Simulation summary

formula; symmetry; system; theory; remark; maximum spin magnetic moment on a single atom [Bohr magnetons]; observed
VGe2O6; C2/c; -; HSE12s; -; 0.848; -
tetragonal Mn6ZnGeN2; P4/mmm, #123; neutral antisite N on the Zn sublattice, 40-atom host supercell; DFT (r2SCAN); -; 3.420; -
(100) tetragonal Ba2UCuO6 surface; I4/m, #87; t_film = 8.5 Å; DFT (r2SCAN); doubtful: the result may have an error that comes from the set-up or the analysis; 0.621; -
Cs2NaTiCl6; -; (110)-oriented film, approx. thickness 11 Å, F instead of the outermost Cl; DFT-PBEsol; -; 1.071; -
tetragonal gallium tantalate (GaTaO4); I41md, #109; W at the Ta position, site fraction 1/8; r2SCAN+D3(BJ); doubtful: the result may have an error that comes from the set-up or the analysis; 0.506; -
orthorhombic Bi6Sb6O6AsS11; Cmm2, #35; -; PBEsol+D3(BJ); doubtful; 0.009; -
(100) orthorhombic In2MnTeO8 surface; Cmmm, #65; t_film = 9.9 Å; DFT-PBEsol; -; 2.200; -
monoclinic VSn2PtS8; Cm, #8; two-dimensional crystal, 2-layer; rVV10; -; 1.029; -
monoclinic Mn2Sn3O8; C2/m, #12; -; hybrid DFT (HSE06); -; 4.357; -
AgCuF6; R-3; Au substituting for Cu, 1 in 4; DFT-PBEsol; doubtful: two programs disagree under PBEsol; 0.656; -
Cu2ZrF8; I422; (101) surface, 9.4 Å film; DFT (r2SCAN); -; 0.781; -
KCrS2; P-3m1; (11-20) surface, 7.2 Å film; hybrid DFT (HSE06); -; 2.872; -
tetragonal potassium manganese chloride (KMnCl3); P4/mbm, #127; (101)-oriented surface, t_film = 8.1 Å; DFT-PBEsol; not the ground state; 4.339; -
(100) orthorhombic CrAsTe surface; Pca21, #29; t_film = 12.6 Å; DFT (LDA); -; 3.513; -
Rb2CdPb; Cmcm; neutral Pb vacancy, 32-atom cell; hybrid DFT (HSE06); -; 0.000; -
triclinic TlMo2O2Cl7; P-1, #2; neutral Mo self-interstitial, 24-atom host supercell; DFT-PBEsol; doubtful: the result may have an error that comes from the set-up or the analysis; 1.488; -
Rb2LiTiCl6; P-3m1; (10-10) surface, 6.0 Å film; SOGGA; -; 0.849; -
ilmenite-type nickel titanate; -; -; BEEF-vdW; -; 1.532; ordered moment = 2.3 μB (for Ni, neutron diffraction)
tetragonal CrPO5; P4/n, #85; two-dimensional crystal, 1 monolayer; rVV10; -; 0.785; -
orthorhombic nickel selenite (NiSeO3); Pnma, #62; -; DFT (r2SCAN); not the ground state; 1.704; ordered moment = 2.11 μB (for Ni, 2.3 K, neutron powder diffraction)
tetragonal YCo2SiP; I4mm, #107; -; sX-LDA; -; 2.003; -
Ir2O2F3; -; (001)-oriented film, thickness ≈ 11 Å, indices referred to the ordered cell, Br substituted for the outermost F; HSE03; -; 0.888; -
Ir3Co4; R-3m; (11-20) surface, 6.6 Å film; DFT (LDA); -; 1.834; -
trigonal TaPt3Se6Te2; P3m1, #156; vanadium at the Pt position (site 1 of 3), site fraction 1/9; r2SCAN+D3(BJ); -; 1.816; -